Calculated properties

| crystal | symmetry | case | theory | remark | result | expt. |
|---|---|---|---|---|---|---|
| Na2TaN2 | P-3m1 | - | r²SCAN | - | formation energy from the elements -0.8 eV atom⁻¹ | - |
| BaCu3Te3 | P63/m | - | r²SCAN | - | formation energy from the elements -0.6 eV atom⁻¹ | - |
| Ba2N | R-3m | - | r²SCAN+rVV10, from the optical spectrum | - | free-carrier plasma energy 2.15 eV | - |
| half-Heusler LiMgBi | - | temperature: 300 | Boltzmann equation in r²SCAN | - | Tr(κL)/3 (r2SCAN, T = 300 K) 7.4 W/(m·K) | thermal conductivity = 5.2 W/(m K) (single crystal, 300 K, thermal transport on a homemade instrument) |
| trigonal YCuSe2 (yttrium copper selenide) | P3m1 | - | r²SCAN | - | V/N 23 A^3/atom | - |
| orthorhombic ThCo2B6 (thorium cobalt boride) | Immm | - | r²SCAN | - | density 8.34 g/cc; decomposition energy (negative if stable) 95 meV/atom; cohesive energy per atom 6.28 eV atom⁻¹; total DOS at the Fermi energy 0.35 per eV per atom | - |
| HfVSi | P4/nmm | - | r²SCAN | - | density 9.00 g/cc; decomposition energy (negative if stable) -85 meV/atom; cohesive energy per atom 6.02 eV atom⁻¹; total DOS at the Fermi energy 0.39 per eV per atom | - |
| rhombohedral ordered Sr0.5Ca0.5O | R-3m | - | HSE06 | - | calculated minimum direct band gap 5.18 eV | - |
| triclinic MoO2(OH) | P1 | - | r²SCAN+rVV10 | without LO-TO splitting | highest Γ-point phonon frequency 3022 cm^-1 | - |
| Sr5Al5Si3H2 | R3m | - | GGA-PBEsol | - | formation energy from the elements -0.4 eV atom⁻¹ | - |
| tetragonal Li2CaTi2N4 (lithium calcium titanium nitride) | I4_1/acd | - | r²SCAN | - | magnetization M 0.0 Bohr magnetons per atom | - |
| LaYIO6Cl | P2/c | - | r²SCAN | - | magnetization M 0.0 Bohr magnetons per atom | - |
| cubic MoSI | F-43m | - | the Wannier-Mott model (on r²SCAN's masses and permittivity) | - | exciton radius in the hydrogenic Wannier-Mott model 6.8 angstrom; excitonic binding energy EB from the Mott–Wannier model 0.124 eV | - |
| tetragonal BaMg2PbSn intermetallic | P4/nmm | - | r²SCAN | - | intrinsic (phonon-limited) resistivity along the easy transport direction at room temperature 17.23 uOhm cm; maximum-to-minimum directional resistivity ratio 34.17; phonon contribution to the resistivity at 77 K (Ziman formula, r2SCAN meta-GGA) 5.68 uOhm cm; r2SCAN relative temperature coefficient of the electron-phonon resistivity, d(ln ρ)/dT, at room temperature 0.342 % per K; r2SCAN Drude scattering time τ at room temperature 10.2 fs; unscreened plasma frequency ωp from the r²SCAN functional 4.35 eV | - |
| InAsTe2 | R-3m | - | HSE06+D3 | - | density 6.89 g/cc | - |
| cubic MgGaCl3 (magnesium gallium chloride) | Pm-3m | - | HSE06 | - | calculated minimum direct band gap 4.92 eV | - |